Compound; Symmetry; Case; Theory; Remark; Result; measured
BiAsTa2O4S4; -; sheet; GGA-PBEsol; -; direction-averaged hole mass mh (harmonic mean) 0.344 m_e; -
HfTe2; P-3m1; -; r²SCAN+rVV10; -; V/N 30.9 Å3/atom; -
cubic Mn₃Ga; Fm3̄m, cubic; without spin polarization; DFT-LDA; -; electronic density of states near the Fermi level (within about 0.4 eV) 1.651 states/eV per atom; -
delafossite AuAlO₂; R3̄m, rhombohedral; initial symmetry C2/m; r²SCAN; doubtful: it includes the strain energy of another functional's geometry; formation energy per atom -2.13 eV/atom; -
Ta₂W₃CN₄; P6̄m2, hexagonal; -; GGA-PBEsol; -; calculated energy band gap 0.00 eV; -
Ru₂Cu₅Al₅; R3, rhombohedral; biaxially strained by -2% in the (0001) plane; GGA-PBE; -; "electronic density of states near the Fermi level (within about 0.4 eV) 0.430 states/eV per atom; energy relative to the unstrained structure 9.174 meV per atom; avg. in-plane stress (+ = tension) -5.586 GPa"; -
Sr₂NbPbO₆; P4/mmm, tetragonal; under 12 GPa; GGA-PBEsol; -; DOS at EF 0.060 states/eV per atom; -
CsMn₂P₂; I4/mmm, tetragonal; ↑↓↑↓ spin stacking of (110) planes; DFT-LDA; doubtful: it includes the strain energy of another functional's geometry; energy relative to the FM-initialized state 173.6 meV per Mn atom; -
trirutile CoSb₂O₆; -; -; DFT-LDA; -; magnetic moment per atom 0.34 μB/atom; -
K₂BiNbO₆; P4/mmm, tetragonal; fixed K₂TaNbO₆ cell; GGA-PBEsol; -; "mean nearest-neighbour distance 2.131 Å; average nearest-neighbor distance at the 6-coordinate Bi site 2.018 Å"; -
SrBiCuS₃; Cmcm, orthorhombic; -; AM05; -; V/N 22.3 Å3/atom; -
rorisite (CaFCl); -; -; PET-OMat-S (machine-learned potential); -; incompressibility 49 GPa; -
GaAlNAs; Cm, monoclinic; ordered, space group Cm, 58% unlike pairs; GGA-PBEsol; -; V/N 16.0 Å3/atom; -
WVF6Cl2; Fm-3m; -; LAK; -; magnetic moment per atom 0.30 μB/atom; -
WMo₂Al; Ama2, orthorhombic; -1.2% uniaxial strain parallel to [001]; r²SCAN; -; "lattice parameter along the a axis 4.944 Å; length of lattice vector b 7.064 Å; c-axis lattice parameter 6.945 Å; ρ_calc 11.03 g cm⁻³; mean nearest-neighbour distance 2.543 Å; shortest Al–neighbor distance in the first coordination shell 2.750 Å"; -
MnP-type VAs; Pnma; -; MACE-MPA-0 (machine-learned potential); -; V/N 15.2 Å3/atom; -
MnPdPtCo; P4mm, tetragonal; -; TPSS; -; formation energy per atom -0.06 eV/atom; -
V₆RuGe; Pm3̄, cubic; -; revTPSS; -; calculated energy band gap 0.00 eV; -
ZrWTe₈; P422, tetragonal; -; PET-MAD-S 1.6 (machine-learned potential); -; incompressibility 29 GPa; -
3R-CuInO₂; -; biaxially strained by -0.8% in the (101̄0) plane; PET-MAD-S 1.6 (machine-learned potential); -; V/N 13.6 Å3/atom; unstrained CuInO2 (R-3m): volume 13.60 Å³/atom (diffraction)
HfSnO₄; P2₁2₁2, orthorhombic; -; GGA-PBEsol; -; me* 0.37 m_e; -
BaAg₂SnSe₄; I222, orthorhombic; +1.5% uniaxial strain parallel to [001]; MACE-MPA-0+D3(BJ) (machine-learned potential); -; "energy relative to the unstrained structure 0.584 meV per atom; uniaxial stress (tension positive) 0.462 GPa"; -
FePtNi₆; P4/mmm, tetragonal; biaxially strained by +4.5% in the (001) plane; GGA-PBEsol; -; (001) out-of-plane strain -5.794 %; -
BaSr2Sn3O6; C2; -3.6% biaxial strain in the (001) plane; r²SCAN; -; "energy relative to the unstrained structure 19.80 meV per atom; avg. in-plane stress (+ = tension) -5.447 GPa"; -